First-principles data

Formula & Space group & measured & Theory & net spin moment [Bohr magnetons per atom] \\
\hline
BaIr2B2 & Fddd & - & GGA-PBE & 0.0 \\
MnCoLiF$_6$ & No. 102 & - & r²SCAN+U & 0.0 \\
SiO$_2$ & No. 40 & - & r²SCAN0 & 0.0 \\
Hf2O3(OH)2 & P21/m & - & HSE & 0.0 \\
MnSb$_2$Se$_4$ & No. 12 & - & r²SCAN+rVV10 & 0.0 \\
ZrZn2 & P6/mmm & ZrZn2 (Fd-3m): saturation moment per atom 0.0567 μB & GGA-PBE & 0.0 \\
BaZnO2 & Pnma & - & r²SCANh & 0.0 \\
NaCs$_2$Sb & No. 63 & - & GGA-PBE & 0.0 \\
Cu$_2$Y$_3$Na$_{15}$ & No. 123 & - & r²SCAN & 0.0 \\
Tl$_2$Lu & No. 65 & - & r²SCAN & 0.0 \\
BaPbB$_2$O$_6$ & No. 148 & - & GGA-PBE & 0.0 \\
Ga$_5$P$_3$Se$_3$ & No. 24 & - & HSE & 0.0 \\
Na2W2Mo2O13 & Fmm2 & - & r²SCAN & 0.0 \\
Na2CrO4-type CoLiPO$_4$ & - & CoLiPO4 (olivine, orthorhombic, Pnma): saturation moment per atom 0.5143 μB (along b, pulsed-field magnetization) & GGA-PBE & 0.0 \\
BiPbZnY$_2$ & No. 160 & - & r²SCAN & 0.0 \\
HgCuRb$_2$Br$_6$ & No. 15 & - & r²SCAN+rVV10 & 0.0 \\
U$_2$CaN$_4$ & No. 123 & - & r²SCAN & 0.0 \\
HBrO3 & Cc & - & r²SCAN+D4 & 0.0 \\
MnLi$_2$O$_2$ & No. 164 & - & r²SCAN+rVV10 & 0.0 \\
AgFeCl6 & P2/m & - & r²SCAN+U & 0.0 \\
LuCs$_3$Br$_6$ & No. 167 & - & GGA-PBE & 0.0 \\
VTi$_2$FeO$_7$ & No. 14 & - & r²SCAN+U & 0.0 \\
NaSbTeSe & No. 6 & - & r²SCAN & 0.0 \\
Sn$_3$GaNb$_2$Hf$_3$ & No. 193 & - & r²SCAN & 0.0 \\